DFT-LDA gives LaB$_6$ [Pm-3m, no. 221] a lowest optical phonon frequency at Γ (imaginary shown as negative) of 189.2 cm-1.
MACE-MPA-0 (machine-learned potential) predicts that CuO [P4$_2$/mmc, no. 131] (+1.5% biaxial strain in the (001) plane) has a cell volume per atom of 11.4 Å³ per atom. Experimentally, unstrained CuO (C2/c) has a volume of 10.13 Å³/atom (diffraction).
GFN1-xTB (tight binding) gives SiGe [R-3m, no. 166] (-2% uniaxial strain along [11-20]) (remark: without LO-TO splitting) a maximum zone-center phonon frequency (no LO-TO splitting) of 389 cm-1. Measurements on Si0.5Ge0.5 (diamond-type random alloy, Fd-3m) find a highest zone-centre phonon of 490 cm⁻¹ (film, 300 K, Raman scattering).
GGA-PBEsol predicts that ZnSe [P6$_3$mc, no. 186] (on the lattice of ZnS) has a lowest optical phonon frequency at Γ (imaginary shown as negative) of 21.58 cm-1.
PBE0 predicts that cubic perovskite CsSnI$_3$ has a calculated direct band gap of 1.383 eV.
GGA-PBEsol predicts that LiNbNCl [P-6m2, no. 187] (at 3 GPa) has a cell volume per atom of 12.5 Å³ per atom.
GGA-PBE gives NaTmO$_2$ [I4$_1$/amd, no. 141] (+1.5% biaxial strain in the (001) plane) an a-axis length of 4.654 Å, a length of lattice vector c of 10.14 Å, a density ρ of 6.772 g/cm³, an average nearest-neighbour interatomic distance of 2.289 Å, a shortest Tm–neighbor distance in the first coordination shell of 2.272 Å and a maximum first-shell bond length around thulium of 2.342 Å.
PBE+U gives Gd$_8$CoGa$_3$ [P6$_3$mc, no. 186] a magnetic moment per atom of 4.83 μ_B/atom.